We ran HSE on InOCl in Pmmn and found that its theoretical least direct gap is 4.29 eV and its theoretical band gap with spin-orbit coupling is 4.00 eV.
We ran HSE on AlGa2S4 in R-3m, no. 166 and found that its theoretical least direct gap is 2.65 eV and its theoretical band gap with spin-orbit coupling is 2.39 eV.
We ran HSE on Sc2AgNaO4 in P-3m1, no. 164 and found that its theoretical least direct gap is 4.45 eV.
In the lab, RbGeCl3 (P21/m) shows an optical gap of 3.9 eV (powder, UV-visible absorption edge). We ran HSE on rubidium germanium chloride (RbGeCl3) in Pna21, no. 33 and found that its theoretical least direct gap is 3.27 eV and its theoretical band gap with spin-orbit coupling is 3.22 eV.
When LiMgTiTaO6 in R3 is calculated with HSE, the theoretical least direct gap is 5.33 eV.
We ran HSE on SrTiSiO5 in P212121 and found that its theoretical least direct gap is 4.74 eV and its density is 3.84 g/cm³.
When Zn3HgSi21P3 in P-3m1, no. 164 is calculated with HSE, the theoretical least direct gap is 1.37 eV.
We ran HSE on Ta2K3As4O12Cl in P-3, no. 147 and found that its theoretical least direct gap is 4.72 eV and its theoretical band gap with spin-orbit coupling is 4.26 eV.